First-principles data

formula  space group  case  functional  remark  result  experiment
Nb2VN3  Cm  +3% uniaxial strain along [001]  PBE  -  lattice constant a 7.503 Å; lattice constant b 2.885 Å; lattice constant c 5.916 Å; density 7.420 g/cm³; mean distance to the nearest neighbour 2.163 Å; shortest distance from V to its first shell of neighbours 2.152 Å  -
AlTaO4  P-4m2  -  PBE  -  volume 10.1 Å³ per atom  AlTaO4 (C2/m): volume = 11.73 Å³/atom (diffraction)
Li1 Na1 S2  P-3m1, no. 164  -  PBEsol  -  volume 19.0 Å³ per atom  -
La2CuVO6  P4/mmm  -  PBEsol  -  density of states within about 0.2 eV of the Fermi level 0.364 states/eV per atom; spin polarisation near the Fermi level 53.26 %; largest spin moment on one atom 0.635 μB  -
P-AuBr  -  (001)-plane biaxial strain: +2.4%  PBE+D3(BJ)  -  volume 27.7 Å³ per atom  unstrained AuBr (P42/ncm): volume = 28.02 Å³/atom (diffraction)
hcp Cd  P63/mmc, no. 194  -  PBE+D3(BJ)  -  volume 21.4 Å³ per atom  volume = 21.59 Å³/atom (diffraction)
C1 N3 Ti8  C222, no. 21  (001)-plane biaxial strain: +2%  PBEsol  -  density of states within about 0.4 eV of the Fermi level 0.513 states/eV per atom; energy relative to the unstrained cell 8.884 meV/atom; mean in-plane stress, positive in tension 5.710 GPa  -
WMoSeTe3  P3m1  at 1 GPa  rev-vdW-DF2  -  lattice constant a 3.462 Å; lattice constant c 13.60 Å; density 8.722 g/cm³; mean distance to the nearest neighbour 2.670 Å; shortest distance from Se to its first shell of neighbours 2.563 Å; longest distance from Se to its first shell of neighbours 2.563 Å  -
As2 Ga1 K2 Na1  Ibam, no. 72  (001)-plane biaxial strain: -2%  PBEsol  -  electron effective mass 0.13 electron masses  -
zinc-blende CdTe  -  uniaxial strain ε = -1% along [111]  GW (G₀W₀@PBE)  -  calculated smallest direct gap 1.427 eV  unstrained CdTe (cubic, F-43m): band gap = 1.44 eV (direct)
Mn3 Sn2 V3  Pm, no. 6  -  PBEsol  -  shortest distance from V to its first shell of neighbours 2.260 Å; longest distance from V to its first shell of neighbours 3.100 Å  -
rutile GeO2  P42/mnm  -  PBEsol  without LO-TO splitting  highest zone-center phonon 817 cm⁻¹  highest zone-centre phonon = 870 cm⁻¹ (rutile, single crystal, nonpolarized backscattering Raman)
Nb1 Zn2  Fd-3m, no. 227  using the ZrZn2 cell parameters  PBE  -  density of states within about 0.2 eV of the Fermi level 0.474 states/eV per atom  -
α-Co  P63/mmc, no. 194  -  WC  -  volume 10.4 Å³ per atom  volume = 11.08 Å³/atom (diffraction)
Al1 Au1 Br4  R-3m, no. 166  -  LDA  -  calculated band gap 0.00 eV  -
Fe1 La2 Li1 O6  R-3, no. 148  (0001)-plane biaxial strain: +1.2%  PBEsol  -  hole mass (harmonic mean over directions) 1.127 m_e; largest spin moment on one atom 2.289 μB; energy relative to the unstrained cell 1.912 meV/atom; mean in-plane stress, positive in tension 2.588 GPa  -